DFT results

LaIr2 [Fd-3m] / PBEsol + spin-orbit coupling / electron phonon coupling lambda 0.47 / three lowest branches share of lambda 22 % / superconducting temperature 0.61 K / superconducting temperature anisotropic 0.74 K / superconducting temperature by McMillan's formula 0.68 K / superconducting temperature by Allen and Dynes formula 0.69 K; vs experimental value: superconducting temperature 0.48 K
Hf6GaBi2 [P-62m] / r2SCAN / electron phonon coupling lambda 0.17 / three lowest branches share of lambda 22 % / superconducting temperature 0.00 K / superconducting temperature anisotropic 0.00 K / Sommerfeld coefficient with phonon enhancement 7.7 mJ/(K² mol of formula units) / states of both spins at Fermi level 0.31 per eV per atom
NiPt [R-3m] / PBEsol / electron phonon coupling lambda (carriers by spin, minority) 0.45 / transport electron phonon coupling (carriers by spin, minority) 0.49
Co3SnGe2 [P6/mmm] / PBEsol + spin-orbit coupling / electron phonon coupling lambda 0.25 / three lowest branches share of lambda 29 % / superconducting temperature 0.00 K / superconducting temperature anisotropic 0.00 K / Sommerfeld coefficient with phonon enhancement 6.2 mJ/(K² mol of formula units) / states of both spins at Fermi level 0.35 per eV per atom
body-centered cubic Mg / r2SCAN / electron phonon coupling lambda 0.43 / superconducting temperature 0.10 K / superconducting temperature anisotropic 0.15 K / superconducting temperature by McMillan's formula 0.21 K / superconducting temperature by Allen and Dynes formula 0.22 K / superconducting gap 0.016 meV; vs experimental value: Mg (hcp, P63/mmc): electron–phonon coupling constant 0.29 (tunnelling, proximity tunnel effect)
CsCl-type NiSi / r2SCAN / electron phonon coupling lambda 0.48 / three lowest branches share of lambda 86 % / superconducting temperature 0.72 K / superconducting temperature anisotropic 0.95 K / superconducting temperature by McMillan's formula 0.87 K / superconducting temperature by Allen and Dynes formula 0.89 K
B2 YAu / r2SCAN / electron phonon coupling lambda 0.60 / three lowest branches share of lambda 78 % / superconducting temperature 0.90 K / superconducting temperature anisotropic 1.1 K / superconducting temperature by McMillan's formula 1.0 K / superconducting temperature by Allen and Dynes formula 1.1 K
LaIrAs [I41md] / r2SCAN / electron phonon coupling lambda 0.79 / three lowest branches share of lambda 33 % / superconducting temperature 3.9 K / superconducting temperature anisotropic 3.9 K / superconducting temperature by McMillan's formula 4.1 K / superconducting temperature by Allen and Dynes formula 4.3 K; vs experimental value: electron–phonon coupling constant 0.58 (by McMillan's formula, review quoting the group's 2014 measurements), superconducting temperature 3.1 K